First-principles data

trigonal BAl3P3As (space group P3m1, No. 156) / DFT-r2SCAN / C13: 45.06 GPa / C33: 234.2 GPa / C44: 43.44 GPa / VRH Poisson's ratio: 0.264 / Vickers hardness (empirical model): 7.898 GPa / longitudinal wave velocity of the polycrystalline aggregate: 7.561 km s⁻¹
tetragonal V3Te (space group I-42m, No. 121) / PET-OMAD-S (machine-learned potential) / lowest zone-center optical phonon frequency (negative if imaginary): 28.90 cm⁻¹
tetragonal CsBe4As3 (space group P4/mmm, No. 123), -3% uniaxial deformation along [001] / DFT-r2SCAN (remark: doubtful) / effective mass of electrons: 0.26 m_e
La3AuN3 (space group P4/mmm), +1.5% uniaxial strain along [100] / HSE03+SOC / volume per atom: 18.4 Å³ per atom
tetragonal Sr2CuFeO3Se (space group P4/nmm, No. 129) / DFT (LDA) / net magnetization: 0.54 μB/atom
trigonal RbCoO6Br (space group P312, No. 149) / DFT-PBEsol (remark: without LO-TO splitting) / top zone-centre optical mode: 687 cm⁻¹
monoclinic AlPO4 (space group P21, No. 4) / SevenNet-0 (machine-learned potential) / volume per atom: 16.3 Å³ per atom; vs measured: AlPO4 (P3221): volume = 12.88 Å³/atom (298 K, diffraction)
tetragonal ordered Hg0.2Mg0.8S (space group I-4, No. 82) / PBEsol+D3 / calculated electronic band gap: 2.45 eV
CrPt4CoP (space group P4/mmm) / PET-OMat-S (machine-learned potential) / shear modulus (VRH average): 76.35 GPa / aggregate Young's modulus Y (VRH): 201.5 GPa / C11: 288.2 GPa / C12: 186.0 GPa / C13: 117.9 GPa / C33: 268.4 GPa
Zr4Pd5In (space group P4/mmm), -1% uniaxial strain along [110] / DFT-r2SCAN / mean density of states in a window of roughly ±0.2 eV centred on EF: 0.914 states/eV per atom / energy relative to the unstrained structure: 0.542 meV atom⁻¹ / uniaxial normal stress (compression negative): -0.850 GPa
rhombohedral Li4Co3IrTe8 (space group R-3m, No. 166) / DFT-PBEsol / volume per atom: 25.2 Å³ per atom
C14H12N2Se4 (space group P-1) / DFT-r2SCAN (remark: doubtful: it includes the strain energy of another functional's geometry) / E_f: 0.05 eV atom⁻¹